DFT results

Formula  Space group  System  Method  Remark  Result  observed
brookite TiO2  Pbca  -  SevenNet-0 (machine-learned potential)  -  volume 11.1 Å³ per atom  volume = 10.72 Å³/atom (diffraction)
tin(IV) oxide(100) slab  P42/nmc  14.4 Å thick  HSE06  -  ionization potential 7.64 eV  SnO2 (rutile, P42/mnm): ionisation energy = 8.5 eV
Si8GeC7  Pm  -  PET-MAD-S 1.6 (machine-learned potential)  doubtful: the cell and its end members may not have kept one structure  energy of mixing from SiGe and SiC in the Pm structure 25.02 meV/atom  -
galena (lead monosulfide)  -  (001) face, 15.0 Å thick  r²SCAN  -  electron affinity 3.42 eV  PbS (Fm-3m): electron affinity = 4.6 eV (300 K)
2H-MoS2  P63/mmc  Nb substituting for Mo, under +1.5% of biaxial strain in the (0001) plane, 1 in 8  PBE+D3(BJ)  -  lattice constant a 3.195 Å; lattice constant c 11.89 Å; mean distance from the doped site to its 6 nearest neighbours 2.434 Å; change in volume per atom -0.956 %  -
Rb2Pd3Te4  Fddd  -  rVV10  doubtful: it includes the strain energy of another functional's geometry  energy of formation -0.54 eV per atom  -
orthorhombic barium dichloride(001) slab  Pnma  14.0 Å thick  rev-vdW-DF2  -  ionization potential 6.81 eV  -
Ba2SnTiO6  Fm-3m  Sb substituting for Ti, 1 in 4  PBEsol  -  computed widest gap near the Fermi level 1.646 eV; computed gap between filled and empty levels 0.000 eV  -
InGaZnO4  R3m  Mg substituting for Zn, 1 in 4  HSE06@PBE  -  computed widest gap near the Fermi level 3.061 eV; computed gap between filled and empty levels 3.061 eV  undoped InGaZnO4 (phase not stated): band gap = 3.4 eV
YIn2Cu3O6  C2/m  -  SevenNet-0+D3(BJ) (machine-learned potential)  -  shear modulus (Hill average) 21.28 GPa; Young's modulus (Hill average) 60.46 GPa; highest zone-centre vibration of the computed cell 669.9 cm⁻¹; energy of mixing from YCuO2 and InCuO2 in the R-3m structure 16.13 meV/atom; Poisson's ratio (Hill average) 0.420; longitudinal speed of sound in a polycrystal 5.164 km/s  -
SbPbAsO6  P312  (11-20) surface, 5.2 Å film  PBE  -  ionization potential 6.71 eV  -
titanium monosilicide  Cmmm  -  PBEsol  -  energy of formation -0.62 eV per atom  TiSi (Pnma): formation enthalpy = -164.6 kJ/mol, or -0.853 eV/atom (298 K)